Simulation summary

Mg3WRh4 (I4/mmm), (100) surface, 6.5 Å film
functional: HSE06
calculated energy band gap: 0.00 eV

V4Ni2P3, (010) film, about 10 Å thick ({10-10} on the underlying hexagonal axes), with Ta for the outermost V
functional: PBEsol
calculated energy band gap: 0.00 eV

hexagonal magnesium diboride(101̄1) surface, 10.6 Å thin film
functional: HSE06
calculated energy band gap: 0.00 eV
observed: bulk MgB2 (P6/mmm): band gap = 0 eV (a metal, no gap)

BaSrPdAg (F-43m), (110) surface, 8.1 Å film
functional: r²SCAN
calculated energy band gap: 0.00 eV

Nb₃Ni₂(110) surface (#139), 4.5 Å thin film
functional: OFR2
calculated energy band gap: 0.00 eV

Hf₂MnRh(110) surface (#123), 6.7 Å thin film
functional: PBEsol
calculated energy band gap: 0.00 eV

SrRh₂As₂(001) surface (#14), 16.7 Å thin film
functional: PBEsol
calculated energy band gap: 0.00 eV

β-sodium borohydride(001) surface (#137), 11.6 Å thin film
functional: GW (G0W0 from r2SCAN)
remark: doubtful
calculated energy band gap: 9.26 eV

Hf₂MnIr(110) surface (#123), 4.5 Å thin film
functional: HSE06
calculated energy band gap: 0.00 eV

chromium diboride(112̄0) surface (#166), 4.3 Å thin film
functional: r²SCAN
calculated energy band gap: 0.00 eV
observed: bulk CrB2 (P6/mmm): band gap = 0 eV (a metal, no gap)

WMo₄S₁₀ (#8)
functional: HSE12
calculated energy band gap: 1.62 eV
observed: Mo0.8W0.2S2 (alloy): optical gap = 1.82 eV (direct, exfoliated monolayer, photoluminescence gap)

Sr₄Te₃Se₅ (#1)
functional: HSEsol
calculated energy band gap: 0.99 eV

Pb₄GeTe₅ (#79)
functional: HSE06
calculated energy band gap: 1.27 eV

Sc₂GeSe (#123)
functional: TM
calculated energy band gap: 0.00 eV

PdSnSe₃ (#11), 2D slab, 2 monolayers
functional: LDA (VWN)
calculated energy band gap: 0.00 eV

LaCuS₂ (#62)
functional: HSE06
calculated energy band gap: 2.78 eV

Ti₃Ga(100) surface (#59), 9.2 Å thin film
functional: HSE06
calculated energy band gap: 0.00 eV

CrIr₂ (#63)
functional: SCAN+rVV10
calculated energy band gap: 0.00 eV

Zr₂In(001) surface (#12), 13.8 Å thin film
functional: HSE06
calculated energy band gap: 0.00 eV

Al₅As₃PSb (#8)
functional: HSE06
calculated energy band gap: 1.46 eV

Nb4WSi3 (I4/mcm), (101) surface, 11.2 Å film
functional: r2SCAN+SOC
calculated energy band gap: 0.00 eV

CrIrGa2 (Fm-3m), (110) surface, 6.4 Å film
functional: r²SCAN
calculated energy band gap: 0.00 eV

K₂LiGaAs₂(110) surface (#64), 9.6 Å thin film
functional: GAM
calculated energy band gap: 0.84 eV

SrMg₂Zn₂O₅ (#12)
functional: LDA
calculated energy band gap: 2.09 eV

lanthanum diarsenide(001) surface (#14), 15.2 Å thin film
functional: HSE06
calculated energy band gap: 0.59 eV

Mn₂FeNi (#8)
functional: HSE06
calculated energy band gap: 0.00 eV

NbGa (I41/amd), (101) surface, 10.7 Å film
functional: LDA
calculated energy band gap: 0.00 eV

Ta3W2Ru (P4/mmm), (101) surface, 12.1 Å film
functional: HSE06
calculated energy band gap: 0.00 eV

ZrTiGe (I4/mmm), (001) surface, 22.3 Å film
functional: HSE06
calculated energy band gap: 0.00 eV

Ga₂Al₃P₅ (#8)
functional: PBEsol
calculated energy band gap: 1.46 eV

Ti₂NbAl₅(100) surface (#139), 7.8 Å thin film
functional: PBEsol
calculated energy band gap: 0.00 eV

BiAlO3, (100) film, about 8 Å thick (on the ordered crystal's own axes)
functional: PBEsol
calculated energy band gap: 2.45 eV